| Compound | Symmetry | System | Method | V/N [Å³ per atom] | experiment |
|---|---|---|---|---|---|
| In<sub>3</sub>GaNAs<sub>3</sub> | Pm, #6 | - | PET-OMAD-S (machine-learned potential) | 23 | - |
| tin ditelluride | Fd-3m, #227 | - | r2SCAN | 34 | - |
| cubic CaTiO3 | Pm-3m | - | PBEsol | 11 | CaTiO3 (Pnma): volume 11.18 Å³/atom (298 K, diffraction) |
| ilmenite lithium niobate | - | (0001) plane strained biaxially by +2.4% | PET-OMat-S (machine-learned potential) | 12 | unstrained LiNbO3 (R-3): volume 11.26 Å³/atom (diffraction) |
| rubidium aluminate | Fd-3m, #227 | (111) plane strained biaxially by +1.6% | PBE | 17 | unstrained RbAlO2 (Fd-3m): volume 15.47 Å³/atom (diffraction) |
| Na<sub>3</sub>BiO<sub>4</sub> | I-42m, #121 | - | r2SCAN | 17 | Na3BiO4 (P2/c): volume 13.08 Å³/atom (diffraction) |
| alpha-AlF3 | R-3c | - | PET-OMat-S (machine-learned potential) | 12 | volume 10.90 Å³/atom (diffraction) |
| manganese nickel nitride | P4/mmm, #123 | - | PBEsol | 10 | Mn3NiN (Pm-3m): volume 11.74 Å³/atom (diffraction) |